Simulation summary

At the DFT-LDA level, trigonal V₂O (P3̄m1) shows a mean atomic volume of 9.9 Å3/atom.
At the DFT (PBEsol) level, orthorhombic Ti₃ZrN₂ (Imma) shows a mean atomic volume of 13.0 Å3/atom.
At the TM level, In2AsAlSb4 (Pm) shows a mean atomic volume of 31.7 Å3/atom.
At the r2SCAN meta-GGA level, rhombohedral Rh₅Mg (R32) shows a mean atomic volume of 14.0 Å3/atom.
According to DFT (PBEsol), tetragonal AlMo (P4/nmm) has a mean atomic volume of 15.1 Å3/atom.
At the HSE06 hybrid DFT level, tetragonal Fe₂CaSiP (I4mm) shows a mean atomic volume of 14.5 Å3/atom.
According to optPBE-vdW, orthorhombic In₆PSb₅ (C222) (pressurized to 2 GPa) has a mean atomic volume of 33.5 Å3/atom.
At the MACE-MPA-0 (machine-learned potential) level, monoclinic Bi₂EuLi₃S₆ (C2/m) shows a mean atomic volume of 21.8 Å3/atom.
According to PET-MAD-S 1.6 (machine-learned potential), monoclinic MgP₄ (magnesium tetraphosphide) (P2₁/c) (pressurized to 7.5 GPa) has a mean atomic volume of 18.1 Å3/atom. In experiments on MgP4 (P21/c) at ambient pressure, the volume is 19.46 Å³/atom (diffraction).
According to optB86b-vdW, cubic Fe₂W (Fd3̄m) has a mean atomic volume of 12.0 Å3/atom.
At the optB86b-vdW level, tetragonal PbGe₇ (P4̄m2) shows a mean atomic volume of 26.1 Å3/atom.
According to HSE06 hybrid DFT, MoPt3 (Pmmn) has a mean atomic volume of 15.0 Å3/atom.
At the DFT (PBEsol) level, cubic Ga₂La₆NO (Fm3̄m) shows a mean atomic volume of 24.5 Å3/atom.
According to rVV10, cubic PtRh (Pm3̄m) has a mean atomic volume of 15.7 Å3/atom.
According to MACE-MPA-0 (machine-learned potential), Ti3InO (Cmmm) has a mean atomic volume of 15.3 Å3/atom.
According to PET-OMAD-S (machine-learned potential), tetragonal CoTa₂ (I4/mcm) has a mean atomic volume of 15.1 Å3/atom. In experiments on it, the volume is 15.49 Å³/atom (diffraction).
At the r2SCAN meta-GGA level, trigonal Pt₃Ba₂ (P3̄m1) shows a mean atomic volume of 34.5 Å3/atom.
According to DFT (PBEsol), orthorhombic WO₃ (tungstia) (Pbcm) has a mean atomic volume of 13.9 Å3/atom. In experiments on WO3 (P21/c), the volume is 13.22 Å³/atom (diffraction).
At the optB88-vdW level, orthorhombic CaMgO₂ (Pmmn) shows a mean atomic volume of 11.9 Å3/atom.
At the r2SCAN+SOC level, V4SiSnC2 (P-6m2) shows a mean atomic volume of 12.3 Å3/atom.
According to HSE06 hybrid DFT, Sc2HfCu (P4/mmm) has a mean atomic volume of 20.6 Å3/atom.
According to PET-OMat-S (machine-learned potential), BaLaAuGa (F-43m) has a mean atomic volume of 30.1 Å3/atom.
At the PET-OMAD-S (machine-learned potential) level, trigonal Rb₂KCsTe₂ (P3̄m1) shows a mean atomic volume of 41.2 Å3/atom.
According to r2SCAN+D3(BJ), HfTi2Ga3 (P-3m1) has a mean atomic volume of 16.4 Å3/atom.
According to r2SCAN meta-GGA, Sc2SnSe4 (C2/m) has a mean atomic volume of 26.6 Å3/atom.
At the r2SCAN meta-GGA level, tetragonal AlPb₂Ir₃ (P4/mmm) shows a mean atomic volume of 17.2 Å3/atom.
According to HSE06 hybrid DFT, monoclinic Cu₂ZnGeTeSe₃ (Cm) has a mean atomic volume of 23.4 Å3/atom.
According to BEEF-vdW, rhombohedral InScTe₂ (R3̄m) has a mean atomic volume of 32.4 Å3/atom.
At the DFT-LDA level, monoclinic Ag₂CO₃ (disilver carbonate) (P2₁/m) (pressurized to 12 GPa) shows a mean atomic volume of 10.3 Å3/atom. Measurements on Ag2CO3 (P21/m) at ambient pressure find a volume of 12.57 Å³/atom (diffraction).
At the r2SCAN meta-GGA level, tetragonal Zn₂PdZr₃ (P4/mmm) shows a mean atomic volume of 18.4 Å3/atom.
According to r2SCAN meta-GGA, rhombohedral AlZn₂Ba (R3̄m) has a mean atomic volume of 25.1 Å3/atom.
At the PET-OMAD-S (machine-learned potential) level, cubic Ag₃NaSiSe₄ (P4̄3m) shows a mean atomic volume of 28.5 Å3/atom.